First-principles data

DFT (r2SCAN) predicts that Co5B16 (cobalt boride) (Pmma) has a bulk elastic modulus of 275 GPa.
DFT (r2SCAN) gives MgIn2SnN4 (magnesium indium tin nitride) (I-42m) a mass density of 6.03 g cm⁻³, an energy relative to the most stable decomposition products of 19 meV atom⁻¹ and an E_coh per atom of 3.89 eV atom⁻¹.
DFT (r2SCAN) gives Cd28Zn7O32(CO3) (R3) (no spin) a formation energy per atom of -1.17 eV atom⁻¹.
DFT (r2SCAN) gives an isolated Os solute atom in Ti4GeSi3 (P2_1/m) a solution energy of Os of 0.92 eV, an Os dissolution enthalpy under solute-saturated conditions of 1.85 eV and a ΔV per Os atom of -3.7 Å³.
hybrid DFT (HSE06) gives KNd2CuS4 (potassium neodymium copper sulfide) (Cmcm) a mass density of 4.34 g cm⁻³ and an energy relative to the most stable decomposition products of -13 meV atom⁻¹.
DFT (r2SCAN) gives elpasolite cesium sodium yttrium fluoride (Fm-3m) a calculated band gap of 8.10 eV.
hybrid DFT (HSE06) predicts that Mg3Ta2O8 (I41/a) has a total magnetic moment per atom of 0.00 μB/atom.
RPBE predicts that the (130) surface of Ti4ZnN2 (Cmcm) has a DFT-RPBE adsorption energy E_ads of H of -1.04 eV.
r2SCAN+rVV10 predicts that EuMg2Al2N4 (europium magnesium aluminum nitride) (Cm) has a formation energy per atom of -1.32 eV atom⁻¹.
DFT (r2SCAN) predicts that a neutral O vacancy in Li2RhO3 (C2/m) (O-rich) has a ΔE_f of 2.65 eV.
DFT (r2SCAN) gives the (001) surface of YGeTe3 (P21/m) a surface energy per unit area of 0.05 J/m2.
DFT (PBEsol) gives the (101) surface of CaPtCu (Imma) a surface energy per unit area of 1.22 J/m2.
r2SCAN+rVV10 gives a (111) slab of HfCuSi2 (hafnium copper silicide) (P4/nmm) a WF of 4.52 eV.
r2SCAN+U+rVV10 predicts that SrBiFeTiO6 (R3) has a shear modulus of 71 GPa and a modulus of elasticity of 180 GPa.
DFT (r2SCAN) gives Co4GaGe3 (cobalt gallium germanide) (R3) a maximum on-site magnetic moment of 0.89 μB, a saturation magnetization of 0.36 T, a magnitude of the spin polarization at the Fermi level of 100 % and an energetic preference for ferromagnetism over the lowest-lying alternative ordering of 15 meV per magnetic atom.
hybrid DFT (HSE06) gives CsAsSe3 (P2_1) a calculated lowest direct bandgap of 2.15 eV and a calculated fundamental gap including spin–orbit effects of 2.06 eV.
DFT (r2SCAN) gives a Zr4SiN2(130) slab (Cmcm) a surface energy per unit area of 1.59 J/m2.
r2SCAN+D4 predicts that TiTaSe (titanium tantalum selenide) (P4/nmm) has a bulk elastic modulus of 66 GPa.
hybrid DFT (HSE06) predicts that HgCd4Te5 (mercury cadmium telluride) (I-4) has a calculated lowest direct bandgap of 1.23 eV. In the lab, HgCd4Te5 (alloy, F-43m) shows a band gap of 1.05 eV (300 K, optical transmission).
r2SCAN+U predicts that Y16CrMo15O48 (P-1) has a formation energy per atom of -2.98 eV atom⁻¹.
r2SCAN+U predicts that Ca2FeTeO6 (P2_1/c) has a bulk elastic modulus of 143 GPa.
r2SCAN+D4 predicts that Bi8Se9 (R-3m) has a total magnetic moment per atom of 0.00 μB/atom.
r2SCAN+rVV10 predicts that Na2Nb5O9 (sodium niobium oxide) (P4/mmm) (no spin) has a formation energy per atom of -2.54 eV atom⁻¹.
r2SCAN+D4 gives BiOS (I4/mmm) a formation energy per atom of -0.91 eV atom⁻¹.